DFT results

Mg$_2$CdZnSe$_4$ [R3m] was studied in PBEsol+D3(BJ), where its volume equals 20 Å³ per atom. TaSiP [P4/nmm] was studied in PET-MAD-S 1.6 (machine-learned potential) (remark: without LO-TO splitting), where its highest zone-center phonon equals 456 cm⁻¹. CsMg$_4$PAs$_2$ [P4/mmm] (+2% biaxial strain in the (100) plane, other dimensions held) was studied in DFT (PBEsol) (remark: doubtful), where its static dielectric constant equals 16. Within HISS, MgHgTe2 [Pmn21] (remark: doubtful) is found to have a hole mass (harmonic mean over directions) of 0.192 m_e. Rb$_2$HfCl$_4$Br$_2$ [I4/m] was studied in DFT (PBEsol), where its volume equals 31 Å³ per atom. AlAgCu4 [F-43m] was studied in r2SCAN meta-GGA (remark: without LO-TO splitting), where its highest zone-center phonon equals 354 cm⁻¹. Within r2SCAN+D3(BJ), Ca2Zn3SSe4 [R3m] (remark: doubtful: it includes the strain energy of another functional's geometry) is found to have a formation energy of -1.2 eV per atom. Within PBEsol+SOC, LaBiRuAlO6 [R3] (at 3 GPa) is found to have a magnetic moment of 0.1 μB per atom. Ba$_4$Te$_3$O [Pm$\bar{3}$m] was studied in r2SCAN meta-GGA, where its formation energy equals -2.0 eV per atom. Within mBEEF, Ca$_6$SnPbNF [F$\bar{4}$3m] is found to have a volume of 24 Å³ per atom. Within DFT-LDA, K$_2$PtS$_2$ [Cmc2$_1$] is found to have a theoretical smallest direct gap of 1.579 eV. Experiment gives VRu (Pm-3m) a volume of 13.37 Å³/atom (diffraction). Within MS1, B2 VRu is found to have a volume of 13 Å³ per atom. V$_3$Mo$_5$ [P4/mmm] (at 16 GPa) was studied in DFT (PBEsol) (remark: without LO-TO splitting), where its highest zone-center phonon equals 335 cm⁻¹. Within SevenNet-0 (machine-learned potential), Sn$_3$Si$_7$ [I$\bar{4}$m2] (-0.5% biaxial strain in the (001) plane) is found to have an energy relative to the unstrained cell of 0.290 meV/atom and a mean in-plane stress, positive in tension of -0.388 GPa. Within r2SCAN meta-GGA, RbSr2TaO5 [Immm] is found to have a formation energy of -3.0 eV per atom. Experiment gives HfTiO4 (orthorhombic, Pbcn) an optical gap of 3.42 eV (film, as deposited, indirect allowed transition, XPS Hf:Ti 0.48:0.52, optical absorption). HfTiO4 [I41/amd] was studied in r2SCANh, where its theoretical band gap equals 5.0 eV. Within DFT (PBEsol), SnSi$_3$ [C2/m] is found to have a formation energy of 0.1 eV per atom. GaIn2Sb3 [P3m1] was studied in PET-OMAD-S (machine-learned potential), where its volume equals 33 Å³ per atom. Within DFT (PBEsol), KGaSe$_2$ [C2/c] (+0.8% biaxial strain in the (001) plane) is found to have an energy relative to the unstrained cell of 0.304 meV/atom and a mean in-plane stress, positive in tension of 0.202 GPa. Experiment gives unstrained RuO2 (P42/mnm) a plasma energy of 5.22 eV (Drude term of Drude-Lorentz fit, bulk). Within r2SCAN meta-GGA, rutile ruthenium dioxide (+3% biaxial strain in the (110) plane, other dimensions held) is found to have a density of states within about 0.2 eV of the Fermi level of 0.530 states/eV per atom, a Drude plasma energy (mean over directions) of 3.247 eV, a resistivity times mean free path, ρλ (mean over directions) of 15.09 10⁻¹⁶ Ω m², an energy relative to the unstrained cell of 40.74 meV/atom and a mean in-plane stress, positive in tension of 19.38 GPa. Mg2CuGaSe4 [I-42m] (on the lattice of Mg2CuGaS4) was studied in WC, where its theoretical band gap equals 1.6 eV. RbPBr6 [C2/m] (+1.5% biaxial strain in the (001) plane) was studied in HSE06 hybrid DFT, where its lowest optical phonon at the zone centre (negative if imaginary) equals 22.45 cm⁻¹. Within r2SCAN meta-GGA, Pb3MgSe2Te2 [R3m] (-1% biaxial strain in the (10-10) plane) is found to have a strain normal to the (10-10) plane of 0.940 %. Within r2SCAN meta-GGA, Al$_2$NP [P3m1] is found to have a lattice constant a of 3.463 Å, a lattice constant c of 5.755 Å, a density of 2.749 g/cm³, a mean distance to the nearest neighbour of 2.022 Å, a shortest distance from Al to its first shell of neighbours of 1.893 Å and a longest distance from Al to its first shell of neighbours of 2.058 Å. Within CHGNet 0.3.0+D3(BJ) (machine-learned potential), TaNO [C2/m] (-2.4% biaxial strain in the (001) plane) is found to have an energy relative to the unstrained cell of 17.74 meV/atom and a mean in-plane stress, positive in tension of -9.126 GPa. InAlSSe [Pm] was studied in rVV10, where its formation energy equals -0.7 eV per atom. Within vdW-DF3-opt2, Mg$_2$SeTe [P3m1] is found to have a theoretical smallest direct gap of 1.690 eV. Within r2SCAN meta-GGA, W5Mo [P4/mmm] (on the lattice of Nb5Mo) is found to have a density of states within about 0.2 eV of the Fermi level of 0.467 states/eV per atom, a Drude plasma energy (mean over directions) of 6.437 eV, a Drude plasma energy (in the basal plane) of 6.474 eV, a Drude plasma energy (along c) of 6.364 eV, a resistivity times mean free path, ρλ (mean over directions) of 10.19 10⁻¹⁶ Ω m² and a resistivity times mean free path, ρλ (in the basal plane) of 10.19 10⁻¹⁶ Ω m². Within PET-OMat-S (machine-learned potential), Zr$_2$PdAl$_3$ [R$\bar{3}$m] is found to have a shear modulus (Hill average) of 74.29 GPa, a Young's modulus (Hill average) of 184.7 GPa, an elastic constant C11 of 213.9 GPa, an elastic constant C12 of 54.65 GPa, an elastic constant C13 of 79.55 GPa and an elastic constant C33 of 226.7 GPa. YIrPO [P4/nmm] was studied in r2SCAN meta-GGA, where its resistivity from phonons at 300 K (in the basal plane) equals 30.21 μΩ cm, its resistivity from phonons at 300 K (along c) equals 1096 μΩ cm, its electron-phonon coupling constant λ equals 0.502 and its electrons' mean free path at 300 K equals 5.534 nm. Nb$_3$Te [Pm$\bar{3}$n] was studied in HSE12s+SOC, where its density of states within about 0.4 eV of the Fermi level equals 0.446 states/eV per atom. Within r2SCAN meta-GGA, Zr$_4$Pt$_4$PbGeSn$_2$ [Cm] is found to have a hole mass (harmonic mean over directions) of 0.387 m_e, a highest zone-centre vibration of the computed cell of 230.3 cm⁻¹ and an energy of mixing from Zr2Pt2GeSn and Zr2Pt2PbSn in the R3m structure of 3.442 meV/atom.